Relaxed structures from a DFT study of Rh on Al's site in AlP (F-43m)

They can include metastable forms and reference structures, such as a clean host or a free molecule. Learned potentials proposed many of the starting structures, and made any amorphous part.

A periodic cell (Al26P27Rh), relaxed in r2SCAN:
54
Lattice="-8.2175 0 8.2175 0 8.2175 8.2175 -8.2175 8.2175 0" pbc="T T T"
Al -2.717 0.045 2.719
Al -2.715 5.406 2.718
Al -8.195 5.534 2.725
Al -5.397 8.168 2.824
Al -8.182 10.908 2.759
P -4.106 4.084 4.111
P -9.575 9.583 4.136
P -6.824 6.829 4.155
Al -2.813 8.18 5.401
Al -5.502 0.046 5.497
Al -5.496 5.406 5.505
Al -10.958 5.489 5.477
Al -8.205 8.204 5.5
Al -10.947 10.958 5.491
P -4.145 6.834 6.826
P -9.585 12.347 6.847
P -6.868 4.027 6.865
P -9.575 6.831 6.861
P -12.304 9.582 6.861
P -6.851 9.605 6.854
Rh -8.215 0.221 8.22
Al -8.216 5.431 8.218
Al -13.717 5.535 8.243
Al -2.714 5.537 8.192
Al -10.938 8.204 8.23
Al -5.493 8.207 8.207
Al -2.754 10.911 8.176
Al -8.216 10.979 8.22
Al -13.683 10.906 8.251
P -9.481 15.182 9.493
P -9.567 4.027 9.569
P -12.285 6.83 9.611
P -6.859 6.834 9.573
P -9.584 9.604 9.582
P -4.129 9.586 9.573
P -6.848 12.349 9.59
P -12.311 12.358 9.586
P -14.974 9.446 9.688
Al -8.228 8.206 10.937
Al -5.486 10.959 10.947
Al -5.478 5.489 10.956
Al -10.951 10.973 10.951
P -9.609 6.833 12.285
P -12.327 9.629 12.325
P -6.861 9.588 12.3
P -15.064 12.359 12.344
P -9.591 12.362 12.306
P -12.328 15.087 12.325
Al -8.241 5.536 13.715
Al -8.26 10.913 13.674
Al -13.7 10.973 13.702
P -9.679 9.47 14.964
P -12.346 12.361 15.064
P -15.164 15.182 15.166

A periodic cell (Al26P27Rh, atomic moments summing to 1.2 μB), relaxed in r2SCAN:
54
Lattice="-8.2175 0 8.2175 0 8.2175 8.2175 -8.2175 8.2175 0" pbc="T T T"
Al -5.483 5.462 0.027
Al -2.705 0.021 2.71
Al -5.467 2.718 2.748
Al -8.19 5.461 2.741
Al -2.746 5.482 2.74
P -4.109 4.105 4.108
P -6.84 6.85 4.104
P -9.572 9.592 4.104
Al -5.513 0.021 5.508
Al -8.222 2.75 5.492
Al -2.751 2.718 5.47
Al -10.954 5.487 5.482
Al -5.473 5.482 5.476
Al -0.029 5.461 5.477
Al -8.208 8.213 5.473
P -6.85 4.129 6.849
P -9.589 6.864 6.848
P -4.099 6.851 6.84
P -6.841 9.588 6.843
P -9.595 12.295 6.838
P -12.337 9.589 6.862
Al -10.938 2.747 8.214
Al -5.494 2.749 8.22
Al -8.217 5.494 8.218
Al -2.733 5.464 8.189
Rh -16.43 8.218 8.221
Al -10.965 8.213 8.227
Al -5.469 8.213 8.209
Al -8.217 10.94 8.217
P -9.522 15.044 9.53
P -9.585 4.129 9.587
P -12.338 6.852 9.594
P -6.845 6.864 9.587
P -15.078 9.579 9.584
P -9.594 9.588 9.592
P -4.098 9.59 9.573
P -12.326 12.338 9.594
P -6.841 12.295 9.596
Al -8.214 2.753 10.948
Al -5.479 5.489 10.955
Al -13.701 8.235 10.957
Al -8.226 8.213 10.962
Al -10.959 10.959 10.963
P -9.596 6.849 12.33
P -12.323 9.596 12.329
P -6.864 9.592 12.331
P -15.056 12.338 12.327
P -9.593 12.338 12.328
P -12.325 15.083 12.327
Al -10.947 8.234 13.701
Al -13.688 10.958 13.693
P -9.569 9.575 15.076
P -12.324 12.337 15.061
P -15.13 15.043 15.121

A periodic cell (Al26P27Rh, charge +2), relaxed in r2SCAN:
54
Lattice="-8.2175 0 8.2175 0 8.2175 8.2175 -8.2175 8.2175 0" pbc="T T T"
Al -2.745 2.751 0.067
Al -5.448 5.454 0.057
Al -5.474 2.756 2.744
Al -0.064 2.754 2.748
Al -2.746 5.487 2.748
Al -2.764 0.067 2.765
Al -8.167 5.455 2.769
Al -5.463 8.184 2.752
P -4.11 4.123 4.109
P -6.852 6.862 4.115
P -9.585 9.59 4.129
Al -0.054 5.455 5.449
Al -5.452 0.067 5.453
Al -8.156 2.75 5.474
Al -2.743 2.756 5.472
Al -10.937 5.479 5.496
Al -5.474 5.488 5.468
Al -8.215 8.218 5.496
Al -2.749 8.183 5.47
Al -5.482 10.941 5.486
P -6.848 4.136 6.846
P -4.122 6.861 6.848
P -12.304 9.59 6.847
P -6.849 9.592 6.849
P -9.585 6.856 6.85
P -9.582 12.318 6.852
Al -5.469 2.754 8.149
Al -8.216 5.499 8.217
Al -2.769 5.456 8.158
Al -10.939 8.219 8.22
Al -5.495 8.22 8.216
Al -8.216 10.943 8.219
Rh -8.211 16.386 8.222
P -15.127 9.543 9.524
P -9.586 4.138 9.587
P -12.315 6.86 9.584
P -6.85 6.856 9.585
P -9.585 9.592 9.586
P -4.129 9.59 9.587
P -12.333 12.315 9.6
P -6.853 12.32 9.584
P -9.569 15.095 9.563
Al -5.495 5.482 10.94
Al -8.218 8.22 10.941
Al -10.949 10.94 10.954
P -9.584 6.861 12.317
P -12.325 9.598 12.328
P -6.848 9.591 12.307
P -15.053 12.315 12.319
P -9.597 12.313 12.335
P -12.325 15.041 12.328
P -9.52 9.534 15.137
P -12.316 12.315 15.056
P -15.085 15.094 15.087

A periodic cell (Al26P27Rh, charge -2, atomic moments summing to 1.3 μB), relaxed in r2SCAN:
54
Lattice="-8.2175 0 8.2175 0 8.2175 8.2175 -8.2175 8.2175 0" pbc="T T T"
P -4.107 4.101 4.11
P -6.835 6.835 4.12
P -9.585 9.586 4.115
Al -5.492 5.45 5.499
Al -8.209 8.209 5.474
Al -10.948 10.954 5.49
P -4.111 6.838 6.838
P -6.846 9.597 6.849
P -9.586 12.348 6.847
P -6.855 4.063 6.856
P -9.583 6.839 6.853
P -12.325 9.585 6.85
Rh -8.227 0.163 8.21
Al -8.217 5.443 8.218
Al -10.963 8.209 8.226
Al -5.469 8.21 8.211
Al -8.216 10.98 8.219
Al -13.712 10.906 8.271
Al -10.916 13.746 8.252
P -9.521 15.135 9.531
P -9.578 4.063 9.58
P -12.319 6.836 9.599
P -6.851 6.841 9.582
P -15.02 9.528 9.638
P -9.587 9.597 9.588
P -4.107 9.585 9.586
P -12.319 12.341 9.579
P -6.846 12.347 9.591
Al -10.938 5.45 10.94
Al -16.382 10.906 10.945
Al -5.483 10.953 10.948
Al -8.25 13.746 10.923
Al -10.92 16.407 10.925
Al -13.685 8.231 10.971
Al -8.224 8.209 10.963
Al -10.965 10.969 10.968
Al -13.689 13.685 10.964
P -9.597 6.837 12.32
P -12.328 9.593 12.324
P -6.849 9.587 12.322
P -15.072 12.341 12.334
P -9.58 12.344 12.316
P -12.327 15.076 12.326
Al -10.968 8.236 13.682
Al -8.271 10.912 13.705
Al -13.684 10.968 13.687
Al -16.399 13.747 13.733
Al -10.963 13.684 13.689
Al -13.731 16.407 13.73
P -9.643 9.552 15.003
P -12.336 12.343 15.074
P -15.125 15.136 15.129
Al -10.943 10.912 16.381
Al -13.733 13.746 16.403

A periodic cell (Al26P27Rh, charge -4), relaxed in r2SCAN:
54
Lattice="-8.2175 0 8.2175 0 8.2175 8.2175 -8.2175 8.2175 0" pbc="T T T"
Al -5.476 2.743 2.739
P -4.098 4.125 4.118
P -6.837 6.854 4.102
P -9.58 9.602 4.106
Al -5.488 5.488 5.505
Al -8.204 8.223 5.465
Al -10.942 10.959 5.496
P -6.832 9.607 6.849
P -6.843 4.089 6.857
P -9.579 6.856 6.854
P -4.085 6.853 6.854
P -12.334 9.599 6.853
P -9.584 12.356 6.851
Rh -8.212 0.062 8.222
Al -8.211 5.457 8.225
Al -10.971 8.223 8.229
Al -5.448 8.224 8.221
Al -8.211 10.989 8.224
Al -13.74 10.904 8.302
Al -10.898 13.752 8.293
P -9.577 4.088 9.594
P -12.335 6.854 9.596
P -6.844 6.859 9.592
P -15.079 9.54 9.576
P -9.588 9.607 9.602
P -4.088 9.599 9.598
P -12.328 12.346 9.584
P -6.837 12.353 9.597
P -9.525 15.117 9.551
Al -10.93 5.488 10.945
Al -13.727 8.297 10.925
Al -16.349 10.903 10.915
Al -8.273 13.75 10.917
Al -10.897 16.384 10.918
Al -8.217 8.223 10.987
Al -10.972 10.98 10.99
Al -13.68 13.691 10.974
P -9.583 6.853 12.35
P -12.316 9.581 12.336
P -6.838 9.6 12.342
P -15.068 12.346 12.326
P -9.566 12.34 12.34
P -12.32 15.084 12.332
Al -10.905 8.299 13.748
Al -13.663 10.98 13.68
Al -10.958 13.684 13.692
Al -8.287 10.9 13.755
Al -16.362 13.753 13.753
Al -13.74 16.384 13.75
P -9.553 9.543 15.096
P -12.312 12.341 15.087
P -15.105 15.116 15.123
Al -10.895 10.9 16.364
Al -13.737 13.75 16.377

A periodic cell (Al26P27Rh, charge -3, atomic moments summing to 0.6 μB), relaxed in r2SCAN:
54
Lattice="-8.2175 0 8.2175 0 8.2175 8.2175 -8.2175 8.2175 0" pbc="T T T"
P -4.104 4.104 4.105
P -6.842 6.838 4.096
P -9.575 9.59 4.087
Al -5.481 5.478 5.488
Al -8.206 8.214 5.456
Al -10.956 10.929 5.477
P -6.845 4.097 6.847
P -4.087 6.841 6.845
P -9.586 6.852 6.842
P -6.831 9.595 6.834
P -9.591 12.315 6.834
P -12.349 9.588 6.854
Rh -8.214 0.075 8.213
Al -8.212 5.464 8.214
Al -10.977 8.213 8.221
Al -5.45 8.215 8.209
Al -8.213 10.962 8.215
Al -13.742 10.923 8.287
Al -10.9 13.721 8.256
P -9.497 15.077 9.511
P -9.578 4.099 9.584
P -12.341 6.841 9.584
P -6.84 6.855 9.585
P -15.066 9.556 9.592
P -9.595 9.593 9.593
P -4.079 9.589 9.576
P -12.323 12.34 9.574
P -6.836 12.316 9.592
Al -10.945 5.479 10.941
Al -13.727 8.263 10.926
Al -16.36 10.926 10.913
Al -8.252 13.719 10.91
Al -10.884 16.382 10.891
Al -8.22 8.214 10.974
Al -5.472 10.93 10.952
Al -10.974 10.97 10.978
Al -13.678 13.686 10.964
P -9.584 6.838 12.335
P -12.319 9.568 12.324
P -6.851 9.59 12.342
P -15.065 12.342 12.321
P -9.574 12.338 12.324
P -12.321 15.089 12.323
Al -10.914 8.265 13.725
Al -8.284 10.925 13.738
Al -13.665 10.97 13.67
Al -16.39 13.719 13.737
Al -10.963 13.68 13.682
Al -13.758 16.381 13.755
P -9.576 9.559 15.06
P -12.32 12.338 15.073
P -15.144 15.077 15.136
Al -10.9 10.925 16.361
Al -13.742 13.721 16.389

A periodic cell (Al26P27Rh, charge -1, atomic moments summing to 0.6 μB), relaxed in r2SCAN:
54
Lattice="-8.2175 0 8.2175 0 8.2175 8.2175 -8.2175 8.2175 0" pbc="T T T"
Al -2.727 5.446 2.727
Al -8.205 5.497 2.72
Al -10.897 8.223 2.691
Al -5.456 8.223 2.77
P -4.107 4.092 4.111
P -6.83 6.834 4.123
P -9.567 9.588 4.109
Al -5.486 5.445 5.496
Al -10.961 5.491 5.477
Al -0.007 5.5 5.502
Al -8.203 8.208 5.478
Al -10.964 10.929 5.479
P -4.105 6.837 6.831
P -6.843 9.594 6.849
P -9.597 12.309 6.835
P -6.859 4.076 6.859
P -9.582 6.854 6.857
P -12.338 9.582 6.868
Rh -8.227 0.142 8.209
Al -8.216 5.461 8.219
Al -10.966 8.206 8.234
Al -5.465 8.208 8.204
Al -8.216 10.963 8.219
Al -10.918 13.722 8.21
Al -5.512 13.718 8.226
Al -13.714 10.931 8.268
P -9.462 15.104 9.491
P -9.576 4.076 9.576
P -12.325 6.834 9.606
P -6.85 6.856 9.579
P -15.024 9.524 9.649
P -9.59 9.593 9.587
P -4.095 9.584 9.569
P -6.835 12.308 9.603
P -12.315 12.354 9.588
Al -5.473 5.49 10.96
Al -8.23 8.208 10.96
Al -16.388 10.938 10.95
Al -5.469 10.928 10.961
Al -10.959 10.969 10.961
P -9.603 6.836 12.317
P -12.327 9.608 12.324
P -6.867 9.587 12.328
P -15.059 12.355 12.337
P -9.594 12.36 12.313
P -12.326 15.096 12.326
Al -10.975 8.232 13.667
Al -5.537 8.221 13.747
Al -8.267 10.945 13.697
Al -13.689 10.968 13.693
P -9.642 9.556 14.993
P -12.34 12.358 15.063
P -15.179 15.101 15.172
Al -10.945 10.939 16.382

A periodic cell (Al26P27Rh, charge -1, atomic moments summing to 1.9 μB), relaxed in r2SCAN:
54
Lattice="-8.2175 0 8.2175 0 8.2175 8.2175 -8.2175 8.2175 0" pbc="T T T"
Al -5.48 2.744 2.738
P -4.109 4.12 4.108
P -6.849 6.853 4.103
P -9.591 9.594 4.107
Al -2.738 2.744 5.479
Al -5.481 5.488 5.48
Al -8.217 8.219 5.471
P -6.845 4.112 6.845
P -9.587 6.852 6.848
P -4.104 6.852 6.848
P -12.327 9.594 6.843
P -6.848 9.593 6.848
P -9.588 12.336 6.846
Al -8.217 5.471 8.218
Al -10.963 8.219 8.218
Al -5.471 8.219 8.218
Al -13.714 10.939 8.231
Al -8.218 10.966 8.218
Al -10.947 13.706 8.233
Rh -8.215 16.424 8.219
P -9.589 4.111 9.59
P -12.331 6.853 9.586
P -6.848 6.852 9.587
P -15.077 9.572 9.575
P -9.587 9.593 9.588
P -4.108 9.594 9.591
P -12.331 12.324 9.585
P -6.848 12.336 9.588
P -9.58 15.069 9.582
Al -13.708 8.24 10.944
Al -16.42 10.939 10.939
Al -8.235 13.705 10.949
Al -10.944 16.424 10.945
Al -10.954 5.488 10.954
Al -8.217 8.218 10.965
Al -10.962 10.959 10.965
Al -13.695 13.688 10.958
P -9.586 6.853 12.332
P -12.324 9.587 12.328
P -6.844 9.594 12.328
P -15.066 12.324 12.321
P -9.584 12.322 12.333
P -12.326 15.065 12.327
Al -10.94 8.24 13.713
Al -8.232 10.937 13.716
Al -13.687 10.958 13.69
Al -16.418 13.706 13.705
Al -10.957 13.686 13.696
Al -13.707 16.424 13.708
P -9.571 9.57 15.082
P -12.319 12.322 15.069
P -15.07 15.069 15.072
Al -10.936 10.937 16.422
Al -13.704 13.705 16.419

A periodic cell (Al26P27Rh, charge +1, atomic moments summing to 0.6 μB), relaxed in r2SCAN:
54
Lattice="-8.2175 0 8.2175 0 8.2175 8.2175 -8.2175 8.2175 0" pbc="T T T"
Al -5.461 5.487 0.039
Al -2.742 0.059 2.744
Al -5.474 2.748 2.734
Al -2.725 5.448 2.731
Al -8.175 5.487 2.75
Al -8.23 10.939 2.748
Al -5.432 8.177 2.78
P -4.102 4.103 4.106
P -6.833 6.844 4.133
P -9.576 9.586 4.13
Al -2.771 8.188 5.436
Al -5.469 0.059 5.469
Al -2.73 2.749 5.479
Al -5.479 5.447 5.484
Al -10.941 5.481 5.483
Al -0.033 5.492 5.465
Al -8.205 8.21 5.495
Al -5.476 10.954 5.481
P -4.127 6.849 6.834
P -6.845 9.598 6.848
P -9.576 12.334 6.847
P -6.854 4.081 6.852
P -9.575 6.841 6.852
P -12.298 9.586 6.85
Rh -8.212 0.045 8.215
Al -8.212 5.463 8.214
Al -2.741 5.492 8.171
Al -10.933 8.21 8.221
Al -5.49 8.212 8.208
Al -13.683 10.936 8.194
Al -2.744 10.941 8.226
Al -8.21 10.961 8.217
P -9.53 15.121 9.543
P -9.573 4.082 9.575
P -12.295 6.845 9.595
P -6.85 6.842 9.575
P -15.045 9.492 9.604
P -9.578 9.597 9.58
P -4.125 9.588 9.576
P -12.317 12.332 9.588
P -6.843 12.334 9.585
Al -5.482 5.482 10.943
Al -8.217 8.211 10.935
Al -10.945 10.952 10.949
P -9.591 6.849 12.299
P -12.322 9.607 12.322
P -6.851 9.589 12.3
P -15.053 12.333 12.327
P -9.588 12.334 12.316
P -12.323 15.061 12.324
Al -8.205 10.94 13.68
P -9.601 9.51 15.042
P -12.326 12.336 15.055
P -15.103 15.119 15.115

A periodic cell (Al63P64Rh), relaxed in r2SCAN:
128
Lattice="-10.9567 0 10.9567 0 10.9567 10.9567 -10.9567 10.9567 0" pbc="T T T"
Al -2.702 0.034 2.706
Al -2.72 5.428 2.721
Al -8.22 5.481 2.737
Al -5.458 8.188 2.743
Al -10.928 8.286 2.714
Al -10.926 13.639 2.742
Al -8.123 10.931 2.839
P -4.105 4.093 4.107
P -6.844 6.834 4.115
P -9.56 9.58 4.148
P -12.316 12.322 4.131
Al -5.479 0.02 5.479
Al -5.478 5.458 5.48
Al -13.691 8.229 5.474
Al -8.213 8.187 5.503
Al -2.741 8.188 5.459
Al -5.479 10.939 5.479
Al -10.944 10.95 5.497
Al -13.69 13.695 5.488
Al -10.953 16.441 5.489
P -4.112 6.834 6.845
P -6.851 4.093 6.852
P -9.588 6.821 6.867
P -12.321 9.581 6.858
P -6.85 9.575 6.855
P -15.057 12.323 6.86
P -9.582 12.333 6.858
P -12.321 15.068 6.856
Al -2.833 10.938 8.121
Al -8.237 5.428 8.238
Al -16.441 8.229 8.223
Al -10.955 8.202 8.226
Al -5.496 8.189 8.218
Al -13.688 10.951 8.229
Al -8.219 10.951 8.221
Al -16.43 13.694 8.226
Al -10.95 13.703 8.228
Al -13.692 16.439 8.223
Al -8.256 0.034 8.252
P -9.606 4.041 9.604
P -12.323 6.83 9.592
P -6.865 6.821 9.589
P -15.059 9.58 9.594
P -9.589 9.58 9.59
P -4.139 9.586 9.56
P -17.789 12.32 9.599
P -12.323 12.331 9.592
P -6.856 12.334 9.583
P -15.06 15.068 9.594
P -9.586 15.09 9.587
P -12.328 17.823 9.585
Al -2.703 8.292 10.928
Al -5.492 10.952 10.944
Al -2.739 13.641 10.921
Rh -10.959 0.229 10.956
Al -10.957 5.442 10.957
Al -13.69 8.202 10.96
Al -8.224 8.203 10.956
Al -19.207 8.288 10.988
Al -16.421 10.95 10.972
Al -10.957 10.953 10.957
Al -19.179 13.636 10.989
Al -13.688 13.703 10.965
Al -8.226 13.704 10.952
Al -16.426 16.441 10.962
Al -10.956 16.459 10.959
P -12.209 20.667 12.223
P -12.309 4.04 12.309
P -15.049 6.821 12.326
P -9.591 6.829 12.322
P -12.325 9.581 12.325
P -6.855 9.582 12.32
P -15.059 12.334 12.333
P -9.591 12.331 12.323
P -4.123 12.321 12.315
P -17.804 15.057 12.335
P -12.328 15.09 12.328
P -6.853 15.068 12.322
P -9.584 17.823 12.333
P -15.041 17.851 12.31
P -17.772 9.582 12.356
P -20.455 12.188 12.426
Al -10.958 8.203 13.689
Al -5.473 8.229 13.691
Al -13.695 10.95 13.695
Al -8.226 10.951 13.686
Al -16.42 13.703 13.71
Al -10.963 13.704 13.687
Al -5.483 13.694 13.689
Al -19.17 16.433 13.701
Al -13.689 16.473 13.69
P -12.325 6.821 15.048
P -12.31 17.849 15.043
P -15.047 20.562 15.046
P -15.062 9.575 15.063
P -9.593 9.581 15.057
P -17.759 12.348 15.113
P -12.332 12.334 15.057
P -6.858 12.324 15.055
P -20.535 15.059 15.069
P -15.059 15.102 15.058
P -9.593 15.069 15.06
P -17.807 17.822 15.063
Al -8.224 8.229 16.44
Al -10.969 10.951 16.419
Al -13.709 13.703 16.42
Al -8.224 13.695 16.429
Al -10.963 16.442 16.426
Al -16.436 16.456 16.435
Al -19.162 13.703 16.452
P -12.354 9.584 17.77
P -15.114 12.348 17.756
P -9.599 12.323 17.786
P -17.813 15.102 17.813
P -12.337 15.063 17.799
P -20.561 17.849 17.829
P -15.065 17.822 17.806
P -17.826 20.562 17.825
Al -10.986 8.29 19.205
Al -10.992 13.644 19.169
Al -16.451 13.703 19.162
Al -13.702 16.434 19.169
Al -19.181 16.472 19.182
P -12.421 12.205 20.441
P -15.07 15.061 20.534
P -17.83 17.851 20.561
P -20.656 20.667 20.656
Al -16.445 16.442 21.908

A periodic cell (Al63P64Rh, charge +2), relaxed in r2SCAN:
128
Lattice="-10.9567 0 10.9567 0 10.9567 10.9567 -10.9567 10.9567 0" pbc="T T T"
Al -5.474 5.475 0.012
Al -8.2 8.201 0.048
Al -2.749 2.75 0.055
Al -5.491 2.751 2.748
Al -0.054 2.752 2.749
Al -8.21 5.471 2.748
Al -5.471 8.212 2.75
Al -8.209 10.914 2.748
Al -2.761 0.055 2.758
Al -2.75 5.491 2.75
Al -10.912 8.201 2.757
P -4.11 4.111 4.109
P -6.848 6.849 4.109
P -9.589 9.589 4.12
P -12.328 12.328 4.125
Al -5.479 0.018 5.478
Al -8.21 2.751 5.468
Al -2.749 2.751 5.489
Al -10.947 5.475 5.483
Al -5.479 5.48 5.478
Al -0.013 5.476 5.474
Al -13.691 8.217 5.488
Al -8.209 8.212 5.486
Al -2.75 8.212 5.47
Al -10.958 10.956 5.495
Al -5.478 10.955 5.479
Al -8.221 13.687 5.482
P -6.848 4.111 6.847
P -4.11 6.849 6.846
P -9.59 6.852 6.846
P -6.849 9.593 6.846
P -15.065 12.326 6.848
P -12.324 15.068 6.848
P -12.327 9.588 6.851
P -9.589 12.327 6.851
Al -8.198 0.055 8.197
Al -10.905 2.75 8.21
Al -5.468 2.751 8.207
Al -13.691 5.48 8.223
Al -8.208 5.491 8.206
Al -2.748 5.471 8.208
Al -16.426 8.218 8.223
Al -10.956 8.22 8.221
Al -5.488 8.212 8.206
Al -0.048 8.201 8.199
Al -2.747 10.913 8.211
Al -13.693 10.958 8.22
Al -8.221 10.955 8.22
Al -10.96 13.693 8.219
Al -5.482 13.687 8.221
Al -8.222 16.425 8.222
P -9.586 4.128 9.585
P -12.327 6.852 9.587
P -6.849 6.852 9.588
P -15.062 9.587 9.587
P -9.589 9.589 9.587
P -4.124 9.589 9.586
P -17.787 12.329 9.586
P -12.327 12.327 9.587
P -6.852 12.327 9.588
P -15.066 15.068 9.589
P -9.589 15.062 9.588
P -12.327 17.792 9.587
Al -8.207 2.752 10.901
Al -5.483 5.476 10.942
Al -2.76 8.2 10.907
Al -10.957 5.496 10.957
Al -13.693 8.22 10.959
Al -8.222 8.22 10.954
Al -16.418 10.956 10.956
Al -10.957 10.957 10.956
Al -5.497 10.956 10.957
Al -13.694 13.693 10.954
Al -8.22 13.693 10.959
Al -10.957 16.419 10.957
Rh -10.954 21.885 10.96
P -12.329 4.128 12.328
P -15.067 6.851 12.325
P -9.588 6.852 12.326
P -17.793 9.589 12.326
P -12.326 9.589 12.326
P -6.853 9.588 12.326
P -20.603 12.279 12.265
P -15.063 12.327 12.325
P -9.589 12.327 12.326
P -4.128 12.329 12.328
P -17.817 15.052 12.33
P -12.326 15.062 12.325
P -6.85 15.068 12.323
P -15.061 17.809 12.331
P -9.589 17.793 12.325
P -12.296 20.587 12.29
Al -8.224 5.482 13.69
Al -10.959 8.22 13.692
Al -5.489 8.218 13.691
Al -13.694 10.955 13.694
Al -8.221 10.958 13.693
Al -16.432 13.687 13.693
Al -10.956 13.693 13.694
Al -13.692 16.425 13.693
P -12.325 6.852 15.066
P -15.067 9.593 15.066
P -9.588 9.588 15.062
P -17.818 12.327 15.052
P -12.327 12.327 15.063
P -6.85 12.326 15.065
P -20.54 15.052 15.053
P -15.067 15.063 15.066
P -9.591 15.068 15.065
P -17.806 17.801 15.065
P -12.331 17.809 15.06
P -15.06 20.535 15.06
Al -8.223 8.218 16.425
Al -10.957 10.956 16.418
Al -13.693 13.688 16.433
Al -16.436 16.431 16.436
P -12.327 9.589 17.792
P -15.051 12.326 17.819
P -9.587 12.329 17.788
P -17.805 15.063 17.805
P -12.33 15.05 17.818
P -20.539 17.809 17.811
P -15.065 17.801 17.806
P -17.811 20.535 17.81
P -15.053 15.05 20.541
P -17.811 17.809 20.539
P -12.264 12.273 20.609
P -20.578 20.587 20.577

A periodic cell (Al63P64Rh, charge -2, atomic moments summing to 1.3 μB), relaxed in r2SCAN:
128
Lattice="-10.9567 0 10.9567 0 10.9567 10.9567 -10.9567 10.9567 0" pbc="T T T"
P -4.107 4.104 4.107
P -6.848 6.846 4.11
P -9.578 9.584 4.112
P -12.327 12.325 4.105
Al -5.478 5.473 5.479
Al -8.226 8.217 5.48
Al -10.952 10.955 5.461
Al -13.684 13.687 5.473
P -6.85 4.104 6.85
P -4.109 6.847 6.848
P -12.323 9.587 6.847
P -6.843 9.584 6.845
P -15.065 12.327 6.849
P -9.588 12.328 6.847
P -12.323 15.073 6.846
P -9.588 6.834 6.85
Al -8.235 5.451 8.235
Al -10.959 8.207 8.216
Al -5.476 8.218 8.228
Al -13.698 10.951 8.217
Al -8.212 10.958 8.213
Al -16.442 13.687 8.23
Al -10.951 13.705 8.217
Al -13.685 16.447 8.229
P -9.592 4.072 9.592
P -12.323 6.838 9.591
P -6.85 6.835 9.588
P -15.068 9.587 9.592
P -9.587 9.585 9.586
P -4.108 9.586 9.578
P -17.811 12.325 9.587
P -12.326 12.331 9.588
P -6.846 12.328 9.588
P -15.068 15.073 9.591
P -9.589 15.083 9.589
P -12.329 17.829 9.584
Rh -10.968 0.158 10.946
Al -10.957 5.44 10.957
Al -13.699 8.207 10.955
Al -8.216 8.207 10.959
Al -16.455 10.955 10.962
Al -10.957 10.956 10.957
Al -5.459 10.956 10.952
Al -19.204 13.642 11.001
Al -13.697 13.705 10.963
Al -8.216 13.706 10.951
Al -16.431 16.44 10.977
Al -10.957 16.473 10.957
Al -13.647 19.239 10.987
P -12.322 4.072 12.322
P -15.064 6.834 12.326
P -9.591 6.837 12.322
P -17.804 9.584 12.337
P -12.328 9.585 12.327
P -6.846 9.587 12.322
P -15.068 12.328 12.326
P -9.588 12.331 12.326
P -4.102 12.325 12.326
P -17.805 15.065 12.323
P -12.325 15.083 12.324
P -6.845 15.074 12.323
P -15.054 17.826 12.317
P -9.584 17.828 12.33
P -12.257 20.615 12.267
P -20.5 12.272 12.373
Al -13.679 5.451 13.679
Al -16.435 8.217 13.687
Al -10.955 8.207 13.697
Al -19.16 10.976 13.712
Al -13.702 10.958 13.701
Al -8.216 10.951 13.696
Al -21.869 13.643 13.669
Al -16.441 13.7 13.703
Al -10.962 13.706 13.697
Al -5.471 13.687 13.683
Al -19.172 16.424 13.699
Al -8.228 16.446 13.685
Al -13.697 16.458 13.698
Al -16.425 19.176 13.697
Al -10.985 19.236 13.653
Al -13.648 21.883 13.65
P -12.326 6.835 15.063
P -15.069 9.584 15.069
P -9.591 9.587 15.066
P -17.784 12.332 15.087
P -12.326 12.328 15.066
P -6.849 12.327 15.064
P -20.547 15.065 15.066
P -15.062 15.078 15.062
P -9.591 15.074 15.068
P -17.807 17.81 15.063
P -12.319 17.825 15.055
P -15.06 20.555 15.058
Al -13.686 8.218 16.436
Al -16.436 10.971 16.434
Al -19.168 13.7 16.43
Al -13.703 13.7 16.44
Al -8.23 13.687 16.441
Al -21.893 16.44 16.44
Al -16.436 16.441 16.435
Al -10.979 16.442 16.429
Al -19.174 19.176 16.445
Al -13.697 19.176 16.425
Al -16.436 21.907 16.435
Al -10.961 10.955 16.453
P -12.335 9.585 17.804
P -15.09 12.332 17.78
P -9.587 12.325 17.809
P -17.809 15.077 17.808
P -12.325 15.069 17.8
P -20.553 17.825 17.816
P -15.064 17.811 17.806
P -17.812 20.555 17.811
Al -13.713 10.979 19.156
Al -16.43 13.7 19.168
Al -11.001 13.65 19.195
Al -13.7 16.425 19.171
Al -19.173 16.458 19.173
Al -21.884 19.239 19.221
Al -16.446 19.176 19.173
Al -19.222 21.883 19.22
P -12.385 12.295 20.482
P -15.07 15.068 20.546
P -17.816 17.825 20.552
P -20.606 20.615 20.611
Al -13.672 13.649 21.868
Al -16.441 16.442 21.891
Al -19.22 19.236 21.886
